First-principles data

| Formula | Symmetry | System | lab value | Theory | Remark | E_form [eV/atom] |
|---|---|---|---|---|---|---|
| cesium potassium cobalt fluoride (CsK2Co2F9) | P6_3/mmc, hexagonal | - | - | PBE+U | - | -2.6 |
| GeSe2 | - | nanosheet | - | SevenNet-0 (machine-learned potential) | - | -0.2 |
| Na2MnCoAs2 | P-4m2 | - | - | WC | doubtful: it includes the strain energy of another functional's geometry | -0.3 |
| MnCoGe | P63/mmc | - | - | PET-OMat-S (machine-learned potential) | - | -0.2 |
| CoSi | F-43m | - | CoSi (P213): formation enthalpy -100.4 kJ/mol (298 K) | PET-OMat-S (machine-learned potential) | - | 0.4 |
| yttrium silver antimonide (YAgSb2) | P4/nmm, tetragonal | - | - | DFT (PBEsol) | - | -0.7 |
| cubic PbTiO3 | Pm-3m | started as Pmmm | PbTiO3 (P4mm): formation enthalpy -1195 kJ/mol (298 K) | DFT (PBEsol) | - | -2.4 |
| beta-SiC | - | - | formation enthalpy -62.7 kJ/mol (3C, 298 K) | DFT (r2SCAN) | doubtful: it includes the strain energy of another functional's geometry | -0.4 |
| CuAu-ordered InGaSb2 | P-4m2 | - | - | WC | - | -0.1 |
| magnesium copper sulfide (MgCu3S4) | P4mm, tetragonal | - | - | rev-vdW-DF2 | - | -0.3 |
| barium iron vanadium oxide (Ba2FeVO6) | Pmm2, orthorhombic | - | - | DFT (PBEsol) | - | -2.5 |
| silver thallium telluride (AgTlTe2) | I-4m2, tetragonal | - | formation enthalpy -71.51 kJ/mol (298 K, EMF) | r2SCAN+rVV10 | doubtful: it includes the strain energy of another functional's geometry | 0.0 |
| PbSiO4 | I4_1md, tetragonal | - | - | DFT (PBEsol) | doubtful: it includes the strain energy of another functional's geometry | -1.6 |
| lanthanum lutetium oxide (LaLuO3) | P3m1, trigonal | - | - | DFT (r2SCAN) | doubtful: it includes the strain energy of another functional's geometry | -3.7 |
| AgAuHgSiS4 | I-4, tetragonal | - | - | DFT (PBE) | doubtful: it includes the strain energy of another functional's geometry | -0.2 |
| Fe-Co-Pt compound Fe4CoPt5 | P4/mmm, tetragonal | - | - | DFT (PBEsol) | - | -0.2 |
| δ-Ni2Al3 | - | - | formation enthalpy -67.5 kcal/mol (298 K) | DFT-LDA | - | -0.6 |
| Rb2Pd3S4 | Fddd | - | - | DFT (PBE) | - | -0.7 |
| Al4P3As | Cm, monoclinic | - | - | PW91 | doubtful: it includes the strain energy of another functional's geometry | -0.6 |
| cadmium zinc niobium sulfide (CdZnNb2S7) | C2, monoclinic | - | - | MACE-MPA-0+D3(BJ) (machine-learned potential) | - | -0.6 |
| In2SeS | P-6m2, hexagonal | - | - | PBE+D3(BJ) | - | -0.5 |
| strontium hafnium zirconium oxide (Sr2HfZrO6) | Fm-3m, cubic | - | - | MACE-MPA-0+D3(BJ) (machine-learned potential) | - | -3.5 |
| ScGeBi3Se7 | P3m1, trigonal | - | - | r2SCAN+rVV10 | - | -0.7 |
| Rb2AgPO4 | P2_1/m, monoclinic | - | - | vdW-DF | doubtful: it includes the strain energy of another functional's geometry | -1.9 |
| CoMn2SnO6 | R3 | - | - | BLYP | - | -1.5 |
| In2GaAs2Sb | Imm2, orthorhombic | - | - | SCAN | - | -0.3 |
| Li2Co3BiO8 | R-3m | - | - | DFT (PBE) | doubtful: it includes the strain energy of another functional's geometry | -1.3 |
| Pt6SnSi2 | P-62m | - | - | optB88-vdW | doubtful: it includes the strain energy of another functional's geometry | -0.4 |
| Hg2Zn5S6Te | R3m, rhombohedral | - | - | SevenNet-l3i5 (machine-learned potential) | - | -0.5 |
| Na2VF6 | P-31m | - | - | DFT (PBE) | - | -2.9 |
| Ca2TiSiO6 | P4/mmm, tetragonal | - | - | DFT (PBEsol) | doubtful: it includes the strain energy of another functional's geometry | -3.1 |
| Si5C4Ge | P3m1 | - | - | r2SCAN+rVV10 | - | 0.0 |